DFT (r2SCAN) predicts that Hf2FeH2 [I4/mmm] has a mass density of 11.83 g/cc, a formation energy ΔEcp relative to the most competing phases of 49 meV per atom, a cohesive energy (E_coh) of 4.79 eV per atom and a density of states at the Fermi level of 0.34 per eV per atom.
optB86b-vdW gives laitakarite (Bi4SSe2) a magnetic moment per atom of 0.00 μ_B/atom.
r2SCAN+D4 predicts that monoclinic Nb2PtSe6 [C2/m] has a volume of 22.5 A^3/atom.
r2SCAN+rVV10 gives tetragonal AgITe2Tl4 [I4/mcm] a mass density of 8.56 g/cc, a formation energy ΔEcp relative to the most competing phases of 69 meV per atom and a cohesive energy (E_coh) of 2.70 eV per atom.
DFT (r2SCAN) gives orthorhombic NiZn [Cmmm] a volume of 11.6 A^3/atom. When NiZn (Pm-3m) is measured, the volume is 12.30 Å³/atom (diffraction).
DFT (r2SCAN) gives tetragonal Ir2TaZn [I4/mmm] a volume of 14.8 A^3/atom.
DFT (r2SCAN) gives orthorhombic MgO4S [Cmcm] a high-frequency dielectric constant ε∞ of 2.51, a lowest optical phonon frequency ω_opt(Γ) of 155 cm⁻¹ and a highest Γ-point phonon frequency including LO–TO splitting of 1301 cm⁻¹.
DFT (r2SCAN) gives hexagonal RuScSi [P-62m] a phonon-limited resistivity at 300 K along the most conductive direction (r2SCAN) of 35.02 uOhm cm, a resistivity anisotropy ρ_max/ρ_min (r2SCAN) of 11.23, an electrical resistivity due to phonon scattering at 77 K, calculated with Ziman's formula and the r2SCAN functional of 8.90 uOhm cm, a relative temperature coefficient of the electron-phonon resistivity, d(ln ρ)/dT, at 300 K of 0.40 % per K, a Drude mean free time of electrons at 300 K from the r2SCAN functional of 9.2 fs and an intraband plasma energy at the r2SCAN level of 2.44 eV.
DFT (r2SCAN) predicts that rhombohedral N3NbTh [R3m] has a mass density of 8.83 g/cc and a cohesive energy (E_coh) of 6.82 eV per atom.
DFT (r2SCAN) gives monoclinic Cl4NbOZn [Cm] a high-frequency dielectric constant ε∞ of 4.17.
r2SCAN, from the optical spectrum gives tetragonal BaNi2P2 [I4/mmm] a free-carrier plasma energy of 4.96 eV.
r2SCAN+D4 predicts that monoclinic BrSSb [P21/m] has a volume of 29.1 A^3/atom. In the lab, BrSSb (Pnma) shows a volume of 26.18 Å³/atom (diffraction).